DFT results

crystal, space group, system, functional, remark, result, experiment
trigonal Ge2 Sc2 Te5, "P-3m1, #164", -, RPBE, doubtful: it includes the strain energy of another functional's geometry, E_form -0.63 eV per atom, -
monoclinic Ge1 In2 O7 Si1, "Cm, #8", -, DFT-r2SCAN, -, calculated energy band gap 2.92 eV, -
tetragonal As1 H1 Zn2, "P4/mmm, #123", -, PET-OMAD-S (machine-learned potential), -, C44 24.69 GPa; Poisson's ratio ν_H in the Hill approximation 0.341; longitudinal sound velocity v_l (polycrystalline) 4.460 km s⁻¹; polycrystalline transverse sound velocity 2.191 km s⁻¹; Debye characteristic temperature from elastic data 305.1 K, -
orthorhombic Ca1 I1 P1 Sr1, "Pmm2, #25", -, DFT-PBEsol, -, longest I–neighbour distance in the first coordination sphere 3.329 Å, -
trigonal Al1 Ga5 N6, "P31m, #157", +1.5% (0001) biaxial strain, PET-OMat-S+D3(BJ) (machine-learned potential), -, E_strain 6.504 meV/atom; average in-plane stress (tensile positive) 5.998 GPa, -
hcp Mg, P63/mmc, +3% biaxial strain in the (10-10) plane, PET-OMAD-S (machine-learned potential), -, frequency of the lowest Γ-point optical mode (negative values denote imaginary frequencies) 119.6 1/cm, -
rhombohedral Cd1 Fe1 Se1 Te1, "R3m, #160", -, PET-OMat-S (machine-learned potential), not the ground state, Voigt–Reuss–Hill shear modulus 13.40 GPa; Young's modulus E in the Hill approximation 36.29 GPa; C11 59.30 GPa; C12 31.97 GPa; C13 29.09 GPa; C33 74.34 GPa, -
hexagonal GeSb4Te7, P-3m1, -2.4% biaxial strain in the (0001) plane, rVV10, -, frequency of the lowest Γ-point optical mode (negative values denote imaginary frequencies) 16.24 1/cm, -
tetra-auricupride (AuCu), -, -, MS2, -, volume 14.3 Å^3/atom, volume 14.39 Å³/atom (diffraction)
YScTa2O8, P2, -1.6% uniaxial strain along [010], MACE-MPA-0 (machine-learned potential), -, "E_strain 1.158 meV/atom; σ (uniaxial, tension positive) -1.809 GPa", -
rhombohedral Ga1 Sb1 Se1 Te2, "R3m, #160", -, DFT (LDA), -, density of electronic states g(E) within roughly 0.2 eV on either side of the Fermi level 0.185 states/eV per atom, -
monoclinic O5 Sb1 Ta1, "Pm, #6", +1.2% uniaxial deformation along [010], DFT-PBE, -, "frequency of the lowest Γ-point optical mode (negative values denote imaginary frequencies) -50.36 1/cm; average high-frequency dielectric constant 4.871; n_avg (long-wavelength limit, mean over directions) 2.207", -
monoclinic ordered Ge0.5Si0.5O2, "Cm, #8", -2% (100) biaxial strain, DFT-PBE, -, longest Si–neighbour distance in the first coordination sphere 1.652 Å, -
tetragonal Al1 O6 Sr2 Ta1, "P4/mmm, #123", +0.5% (001) biaxial strain, DFT-PBE, -, E_strain 0.639 meV/atom; average in-plane stress (tensile positive) 1.812 GPa, -
rhombohedral C2 Ta1 Y1, "R-3m, #166", -, PET-MAD-S 1.6 (machine-learned potential), without LO-TO splitting, highest phonon wavenumber at q = 0 (without LO–TO splitting) 647 1/cm, -
hexagonal Co3 Ge1 Nb3 Si2, "P-6, #174", -, DFT-PBEsol, -, density of electronic states g(E) within roughly 0.2 eV on either side of the Fermi level 0.831 states/eV per atom; near-E_F spin polarization -10.39 %; largest on-site spin moment 0.318 μ_B, -
cubic Cl1 I1 Sr1, "F-43m, #216", -, DFT-PBE, -, calculated energy band gap 4.27 eV, -
hexagonal Ca1 Li1 P1, "P-62m, #189", -, AM05, -, K_0 52 GPa, -
Ge1 S1, -, "ultrathin sheet, isotropic in-plane strain of +2%", DFT-PBE, -, mean nearest-neighbour distance 2.418 Å; thickness t measured between outermost atomic centres 2.550 Å; d_min(S–first shell) 2.418 Å; longest S–neighbour distance in the first coordination sphere 2.489 Å, -
willemite-II Si3N4, -, 12 GPa, DFT-PBEsol, -, frequency of the lowest Γ-point optical mode (negative values denote imaginary frequencies) 268.9 1/cm, -
Nb2CoInS2, Pm, "+3% biaxial strain in the (001) plane, other dimensions held", DFT-PBE, -, mean nearest-neighbour distance 2.384 Å; d_min(In–first shell) 2.618 Å; longest In–neighbour distance in the first coordination sphere 2.950 Å, -
trigonal As1 Cd2 Mg1 P1, "P3m1, #156", +3.6% uniaxial deformation along [11-20], DFT-PBE, -, volume 22.3 Å^3/atom, -
orthorhombic ordered Mg0.25Zn0.75O, "Amm2, #38", -1.2% (010) biaxial strain, DFT-PBEsol, -, longest Mg–neighbour distance in the first coordination sphere 1.986 Å; strain along the (010) plane normal 1.331 %, -
TaVO5, Pm, -, DFT (LDA), -, unit cell dimension a 3.740 Å; b 3.605 Å; length of lattice vector c 6.292 Å; density 6.209 g/cm3; mean nearest-neighbour distance 1.814 Å; β angle of the conventional unit cell 100.5 °, -